DFT (LDA) gives α-BeCl2 (space group Ibam) (+2% biaxial strain in the (100) plane) a min. optical phonon freq. at Γ (imag. as negative) of 87.12 cm⁻¹.
PW91 gives HfTi3O8 (space group P-4m2) an average volume per atom of 12.3 Å³/atom.
DFT-PBEsol gives Ru6Ge2Si (space group P-6) (under biaxial strain of +0.5% in the (0001) plane) a density of electronic states g(E) within roughly 0.2 eV on either side of the Fermi level of 0.807 states/eV per atom, a strain-induced change in total energy of 0.877 meV atom⁻¹ and an average in-plane stress (σ_xx + σ_yy)/2 (tensile > 0) of 2.054 GPa.
DFT-PBEsol gives Si3C (space group P3m1) (at p = 3 GPa) a density of electronic states g(E) within roughly 0.4 eV on either side of the Fermi level of 0.263 states/eV per atom.
rev-vdW-DF2 gives a nanosheet of TiGePTe2 (remark: without LO-TO splitting) a top zone-centre optical mode of 277 cm⁻¹.
Measurements on unstrained Mg2SiO4 (Pnma) find a volume of 10.37 Å³/atom (diffraction). DFT (r2SCAN) predicts that olivine Mg2SiO4 (uniaxial strain ∥ [100]: -0.75%) has an average volume per atom of 10.2 Å³/atom.
DFT (LDA) gives NiAs-type CoSb (space group P6_3/mmc) a density of electronic states g(E) within roughly 0.2 eV on either side of the Fermi level of 0.609 states/eV per atom and a ⟨v_F⟩ of 5.364 10⁵ m/s.
DFT (LDA) gives MoTl2B2 (space group Imm2) a theoretical energy band gap of 0.00 eV.
DFT-PBEsol predicts that GeSi2O6 (space group C222) (+2% biaxial strain parallel to (100), zero out-of-plane strain) (remark: doubtful) has a strain-induced change in total energy of 8.520 meV atom⁻¹.
When BaTiO3 (Pm-3m) is measured, the band gap is 3.41 eV (thermal gap from high-temperature equilibrium conductivity (above 600 C), conductivity minimum vs PO2). hybrid DFT (HSE06) gives cubic BaTiO3 a theoretical energy band gap of 3.18 eV.
vdW-DF-cx predicts that SrBaZr2O6 (space group Amm2) (remark: doubtful) has a direction-averaged hole mass m_h (harmonic mean) of 1.219 m0.
When SrTiO3 (Pm-3m) is measured, the band gap is 3.25 eV (perovskite, ellipsometry). GW (G₀W₀@PBE) gives cubic SrTiO3 (space group Pm-3m) a theoretical energy band gap of 3.39 eV.
PET-MAD-S 1.6 (machine-learned potential) predicts that GaAl3As4 (space group R3m) has an average volume per atom of 22.9 Å³/atom.
As measured, GdCo9Si4 (I4/mcm) has a = 7.763, c = 11.486 Å (polycrystal, 295 K, powder X-ray diffraction). PBE+U predicts that GdCo9Si4 (space group I4/mcm) has a lattice parameter a of 7.708 Å and a lattice constant c of 11.45 Å.
GW (G₀W₀@PBE) gives B2CS (space group P3m1) a theoretical min. direct gap of 4.832 eV.
In the lab, unstrained CaBr2 (Pnnm) shows a volume of 32.74 Å³/atom (diffraction). MACE-MPA-0 (machine-learned potential) gives CaCl2-type CaBr2 (space group Pnnm) (+1.2% biaxial strain in the (100) plane) an average volume per atom of 35.0 Å³/atom.
DFT-PBE predicts that half-Heusler VRuSb (space group F-43m) has an average volume per atom of 18.3 Å³/atom.
DFT-PBEsol gives CsMnI3 (space group P63/mmc) an electron effective mass of 1.12 m0.
DFT (LDA) predicts that Sn3SiSe8 (space group C2/m) (constrained to the Ti3SiSe8 lattice) has a density of electronic states g(E) within roughly 0.4 eV on either side of the Fermi level of 0.338 states/eV per atom.
PBE0@PBE predicts that a sheet of Al2SeS has a theoretical energy band gap of 3.48 eV.
DFT-PBEsol predicts that Pb2HfZrO6 (space group I4/m) has an average volume per atom of 13.8 Å³/atom.
DFT-PBE gives SiGe (space group P-6m2) (+2.4% biaxial strain parallel to (10-10), zero out-of-plane strain) a ⟨d_NN⟩ of 2.451 Å, a minimum first-shell distance around Si of 2.427 Å and a maximum distance from Si to its first-shell neighbors of 2.493 Å.
GFN1-xTB (tight binding) predicts that SnZr2WSe8 (space group P3m1) (remark: doubtful: it relaxed to a cell whose proportions differ from the given one's by over 8%) has an average volume per atom of 21.8 Å³/atom.
DFT-PBE gives MgAu2SiO4 (space group P-3m1) an average volume per atom of 13.8 Å³/atom.